When hexagonal close-packed titanium (uniaxial strain ε = +0.5% along [1-100]) is calculated with PET-OMAD-S (machine-learned potential) (remark: without LO-TO splitting), the highest optical phonon frequency at Γ is 229 1/cm.
When ZrGeSi2O8 in P3m1 is calculated with MACE-MPA-0 (machine-learned potential) (remark: without LO-TO splitting), the highest optical phonon frequency at Γ is 1108 1/cm.
When RuNiAl2 in P4/mmm is calculated with WC (remark: without LO-TO splitting), the highest optical phonon frequency at Γ is 391 1/cm.
When Hg<sub>3</sub>Pb<sub>3</sub>STe<sub>5</sub> in Pmmm, No. 47 is calculated with SevenNet-0 (machine-learned potential) (remark: without LO-TO splitting), the highest optical phonon frequency at Γ is 108 1/cm.
We ran GFN1-xTB (tight binding) on SiGe in R3m (+1% biaxial strain in the (0001) plane) (remark: without LO-TO splitting) and found that its highest optical phonon frequency at Γ is 395 1/cm. Measurements on Si0.5Ge0.5 (diamond-type random alloy, Fd-3m) find a highest zone-centre phonon of 490 cm⁻¹ (film, 300 K, Raman scattering).
We ran WC on a 2D form of gallium(II) sulfide (-1.2% in-plane biaxial strain) (remark: without LO-TO splitting) and found that its highest optical phonon frequency at Γ is 373 1/cm.
We ran PET-OMat-S (machine-learned potential) on AlCuNi in F-43m, No. 216 (remark: without LO-TO splitting) and found that its highest optical phonon frequency at Γ is 294 1/cm.
When lithium hexafluoroantimonate in R-3, No. 148 is calculated with PBEsol (remark: without LO-TO splitting), the highest optical phonon frequency at Γ is 636 1/cm.
When KNbO3 in Pm-3m is calculated with PBE (remark: without LO-TO splitting), the highest optical phonon frequency at Γ is 466 1/cm. In the lab, KNbO3 (Pm-3m) shows a highest zone-centre phonon of 815 cm⁻¹ (cubic, 1180 K, LO3 mode, IR reflectance).
We ran SevenNet-l3i5 (machine-learned potential) on CoTiAl in F-43m (remark: without LO-TO splitting) and found that its highest optical phonon frequency at Γ is 345 1/cm.
We ran PBEsol on AuCu3-type Sn<sub>3</sub>Y (remark: without LO-TO splitting) and found that its highest optical phonon frequency at Γ is 151 1/cm.
We ran SevenNet-l3i5 (machine-learned potential) on Nb<sub>2</sub>ZrHfO<sub>8</sub> in C222, No. 21 (remark: without LO-TO splitting) and found that its highest optical phonon frequency at Γ is 732 1/cm.
When WSTe in P3m1, No. 156 is calculated with rVV10 (remark: without LO-TO splitting), the highest optical phonon frequency at Γ is 337 1/cm.
We ran PET-MAD-S 1.6 (machine-learned potential) on WC-type tantalum nitride (remark: without LO-TO splitting) and found that its highest optical phonon frequency at Γ is 502 1/cm.
We ran LDA on silica in P3<sub>1</sub>21, No. 152 (+2.4% (0001) biaxial strain) (remark: without LO-TO splitting) and found that its highest optical phonon frequency at Γ is 1151 1/cm. When unstrained SiO2 (P3221) is measured, the highest zone-centre phonon is 1157 cm⁻¹ (1.5 K, infrared reflectivity fit).
We ran PBE on zinc blende aluminum nitride (ε<sub>biax</sub> = +1.6% in the (001) plane, all other strains zero) (remark: without LO-TO splitting) and found that its highest optical phonon frequency at Γ is 608 1/cm. Experimentally, AlN (F-43m) has a highest zone-centre phonon of 646 cm⁻¹ (film, infrared spectroscopic ellipsometry).
When rock salt zirconium carbide in Fm-3m, No. 225 (under 20 GPa pressure) is calculated with LDA (remark: without LO-TO splitting), the highest optical phonon frequency at Γ is 511 1/cm. When ZrC (Fm-3m) at ambient pressure is measured, the zone-centre TO phonon is 13 THz (zone-centre optical mode, TO and LO not distinguished).
When 2H-silver (+2.4% (10-10) biaxial strain) is calculated with LDA (remark: without LO-TO splitting), the highest optical phonon frequency at Γ is 169 1/cm.
When TaTiN<sub>2</sub> in P-6m2, No. 187 is calculated with MACE-MPA-0 (machine-learned potential) (remark: without LO-TO splitting), the highest optical phonon frequency at Γ is 661 1/cm.
When NiPtFe<sub>2</sub> in P3m1, No. 156 is calculated with PET-OMat-S (machine-learned potential) (remark: without LO-TO splitting), the highest optical phonon frequency at Γ is 280 1/cm.
When anatase-type tin dioxide in I4<sub>1</sub>/amd, No. 141 is calculated with PET-OMAD-S (machine-learned potential) (remark: without LO-TO splitting), the highest optical phonon frequency at Γ is 719 1/cm. Measurements on SnO2 (P42/mnm) find a highest zone-centre phonon of 781 cm⁻¹ (Raman).
When Al<sub>4</sub>Co<sub>15</sub> in P4/mmm, No. 123 is calculated with SevenNet-l3i5 (machine-learned potential) (remark: without LO-TO splitting), the highest optical phonon frequency at Γ is 325 1/cm.
We ran LDA on marcasite iron(II) disulfide in Pnnm, No. 58 (uniaxial strain ε = -1.6% along [001]) (remark: without LO-TO splitting) and found that its highest optical phonon frequency at Γ is 496 1/cm. In experiments on unstrained FeS2 (Pnnm), the highest zone-centre phonon is 455 cm⁻¹ (Raman scattering).
When AlTa in P-6m2, No. 187 is calculated with PBE (remark: without LO-TO splitting), the highest optical phonon frequency at Γ is 326 1/cm.
We ran PET-OMat-S (machine-learned potential) on VLaO<sub>2</sub>S in P4/mmm, No. 123 (remark: without LO-TO splitting) and found that its highest optical phonon frequency at Γ is 470 1/cm.
We ran LDA on Al<sub>2</sub>PAs in P-4m2, No. 115 (under +5.4% shear between [100] and [001]) (remark: without LO-TO splitting) and found that its highest optical phonon frequency at Γ is 427 1/cm.
When Hf<sub>2</sub>PbBaO<sub>6</sub> in Pm, No. 6 is calculated with MACE-MPA-0 (machine-learned potential) (remark: without LO-TO splitting), the highest optical phonon frequency at Γ is 744 1/cm.
When silver indium telluride in P-4m2, No. 115 (under 1.5 GPa pressure) is calculated with PBEsol (remark: without LO-TO splitting), the highest optical phonon frequency at Γ is 186 1/cm. Experimentally, AgInTe2 (I-42d) at ambient pressure has a highest zone-centre phonon of 168 cm⁻¹ (far-infrared reflectivity).
When Ta<sub>3</sub>Mg<sub>2</sub>Ba<sub>3</sub>Sb<sub>10</sub> in Amm2, No. 38 is calculated with PET-MAD-S 1.6 (machine-learned potential) (remark: without LO-TO splitting), the highest optical phonon frequency at Γ is 258 1/cm.
We ran BLYP+U on ReO3-type molybdenum(VI) oxide in Pm-3m, No. 221 (at the lattice parameters of ReO<sub>3</sub>) (remark: without LO-TO splitting) and found that its highest optical phonon frequency at Γ is 523 1/cm. In experiments on unstrained MoO3 (orthorhombic alpha, Pnma), the highest zone-centre phonon is 996 cm⁻¹ (300 K, micro-Raman).
When B2 AuZn in Pm-3m (-2.4% biaxial strain in the (001) plane) is calculated with SevenNet-0 (machine-learned potential) (remark: without LO-TO splitting), the highest optical phonon frequency at Γ is 116 1/cm.
We ran PET-OMat-S (machine-learned potential) on B2 CaCd in Pm-3m (remark: without LO-TO splitting) and found that its highest optical phonon frequency at Γ is 139 1/cm.